Computed values

At the PBE0@PBE level, Zr2CaBaO6 (P4/mmm) shows a computed band gap of 5.8 eV. According to DFT (PBE), Ti2MnCdO6 (R-3) (ordered R-3 structure with 100% unlike-atom pairs) has a volume of 12 Å³/atom. At the DFT (PBEsol) level, WIn6O12 (R-3) ((0001) biaxial strain, ε = +3%) (remark: doubtful) shows an energy relative to the unstrained cell of 15.65 meV/atom. At the DFT (PBEsol) level, BaAlGeH (P3m1) (-1.5% uniaxial strain along [0001]) (remark: without LO-TO splitting) shows a highest zone-center phonon of 1246 cm-1. As measured, unstrained BaAlGeH (P3m1) has a highest zone-centre phonon of 1250 cm⁻¹ (powder, infrared and inelastic neutron scattering).